{"compound": "(001)-oriented Ga2Al2GeO8 surface", "space_group": "C2/m", "system": "15.2 Å film", "method": "MS2", "conduction band minimum below the vacuum level [eV]": 5.15}
{"compound": "(11-20)-oriented Cd2AsCl surface", "space_group": "P3m1", "system": "6.7 Å film", "method": "GGA-PBEsol", "conduction band minimum below the vacuum level [eV]": 4.33}
{"compound": "Al2AsSb", "space_group": "P3m1", "system": "(11-20) surface, 8.4 Å film", "method": "PBE+D3", "conduction band minimum below the vacuum level [eV]": 3.85}
{"compound": "WSeTe", "space_group": "P-3m1", "system": "sheet, 3 layers", "method": "PBE+D3(BJ)", "remark": "doubtful", "conduction band minimum below the vacuum level [eV]": 3.75}
{"compound": "(100)-oriented θ-Al2O3 surface", "system": "11.6 Å film", "method": "GGA-PBEsol", "conduction band minimum below the vacuum level [eV]": 2.79, "measured": "Al2O3 (amorphous): electron affinity 3 eV"}
{"compound": "(100)-oriented InGaAlAs3 surface", "space_group": "Imm2", "system": "4.1 Å film", "method": "PBEsol+D3", "conduction band minimum below the vacuum level [eV]": 3.76}
{"compound": "stranskiite (CuZn2As2O8)", "system": "(001) slab, 6.3 Å film", "method": "r²SCAN", "conduction band minimum below the vacuum level [eV]": 6.16}
{"compound": "rock-salt CaTe", "space_group": "Fm-3m", "system": "(001) surface, 12.6 Å film", "method": "GGA-PBEsol", "conduction band minimum below the vacuum level [eV]": 3.10, "measured": "CaTe (Fm-3m): electron affinity 3.53 eV (temperature dependence of conductivity and thermionic emission)"}
{"compound": "In2NAs", "space_group": "Pmn21", "system": "(100) surface, 7.8 Å film", "method": "PBE+D3(BJ)", "conduction band minimum below the vacuum level [eV]": 4.33}
{"compound": "(110)-oriented Li2SiO3 surface", "space_group": "Cmc2_1", "system": "14.0 Å film", "method": "HSE06@PBE", "conduction band minimum below the vacuum level [eV]": 1.19}
{"compound": "(010)-oriented ordered ScSbSe0.5Te2.5 surface", "space_group": "Cm", "system": "4.0 Å film", "method": "GGA-PBE", "conduction band minimum below the vacuum level [eV]": 3.99}
{"compound": "Bi2ScSbSe2Te4", "space_group": "Pm", "system": "free-standing 2D crystal, 2 layers", "method": "MS2", "conduction band minimum below the vacuum level [eV]": 4.51}
{"compound": "In3Al2As2Sb3", "space_group": "Imm2", "system": "(100) surface, 6.7 Å film", "method": "GGA-PBE", "conduction band minimum below the vacuum level [eV]": 4.59}
{"compound": "Janus SnSSe", "space_group": "P3m1", "system": "sheet, 5 layers", "method": "r²SCAN+D3(BJ)", "remark": "doubtful", "conduction band minimum below the vacuum level [eV]": 6.16}
{"compound": "Ag2IBr", "space_group": "P4/nmm", "system": "(100) surface, 8.6 Å film", "method": "GGA-PBE", "conduction band minimum below the vacuum level [eV]": 4.28}
{"compound": "3R-GaSe", "system": "free-standing 2D crystal, 1 layer", "method": "HSE06@PBE", "conduction band minimum below the vacuum level [eV]": 3.43, "measured": "GaSe (phase not stated): electron affinity 3.35 eV"}
{"compound": "SnO", "space_group": "Pmn2_1", "system": "free-standing 2D crystal, 2 layers", "method": "PBE+D3(BJ)", "conduction band minimum below the vacuum level [eV]": 3.12, "measured": "SnO (P4/nmm): electron affinity 3.8 eV (printed film about 4 nm thick, UPS)"}
{"compound": "(11-20)-oriented CaCuAlSb2 surface", "space_group": "P3m1", "system": "8.8 Å film", "method": "GGA-PBEsol", "conduction band minimum below the vacuum level [eV]": 3.43}
{"compound": "(010)-oriented ordered Ga0.5Al0.5N surface", "space_group": "Cm", "system": "6.3 Å film", "method": "HSE06@PBE", "conduction band minimum below the vacuum level [eV]": 3.29}
{"compound": "(10-10)-oriented hexagonal ZnS surface", "system": "6.6 Å film", "method": "HSE06@PBE", "conduction band minimum below the vacuum level [eV]": 3.20, "measured": "ZnS (zincblende, F-43m): electron affinity 3.9 eV"}
{"compound": "(110)-oriented 3C-SiC surface", "space_group": "F-43m", "system": "4.6 Å film, hydrogen-capped", "method": "PBE+D3(BJ)", "conduction band minimum below the vacuum level [eV]": 2.52}
{"compound": "(11-20)-oriented ZnSiN2 surface", "space_group": "R3m", "system": "9.3 Å film", "method": "DFT-LDA", "conduction band minimum below the vacuum level [eV]": 4.33}
{"compound": "(100)-oriented LaSi2NbO8 surface", "space_group": "I-4m2", "system": "3.5 Å film", "method": "HSE06@PBE", "conduction band minimum below the vacuum level [eV]": 4.49}
{"compound": "LiGaS2", "space_group": "P3m1", "system": "(11-20) surface, 15.2 Å film", "method": "GGA-PBEsol", "conduction band minimum below the vacuum level [eV]": 4.43}
{"compound": "(010)-oriented MgV2O6 surface", "space_group": "C2/m", "system": "6.9 Å film", "method": "HSEsol", "conduction band minimum below the vacuum level [eV]": 4.52}
{"compound": "HfSiO4", "space_group": "F-43m", "system": "(110) surface, 8.7 Å film", "method": "GGA-PBE", "conduction band minimum below the vacuum level [eV]": 5.20}
{"compound": "InGaPAs", "space_group": "R3m", "system": "(11-20) surface, 4.1 Å film", "method": "PW91", "conduction band minimum below the vacuum level [eV]": 3.47}
{"compound": "HfTiSiGeTe8", "system": "sheet", "method": "r²SCAN", "remark": "doubtful", "conduction band minimum below the vacuum level [eV]": 4.10}
{"compound": "ordered As2S1.5Se1.5", "space_group": "Cm", "system": "free-standing 2D crystal, 1 layer", "method": "PBE+D3(BJ)", "conduction band minimum below the vacuum level [eV]": 4.44}
{"compound": "(11-20)-oriented ordered Sc0.25Al0.75N surface", "space_group": "P3m1", "system": "8.0 Å film", "method": "GGA-PBEsol", "conduction band minimum below the vacuum level [eV]": 2.49}
{"compound": "SnS2", "space_group": "Fd-3m", "system": "(001) surface, 7.8 Å film", "method": "GGA-PBEsol", "conduction band minimum below the vacuum level [eV]": 4.96, "measured": "SnS2 (2H polytype, hexagonal layered, P-3m1): electron affinity 4.16 eV (single crystal, (001) face, 300 K, IPES and XPS secondary electron cut-off)"}
{"compound": "BiPO4", "space_group": "Cmcm", "system": "(001) surface, 14.4 Å film", "method": "HSE06@PBE", "conduction band minimum below the vacuum level [eV]": 2.93}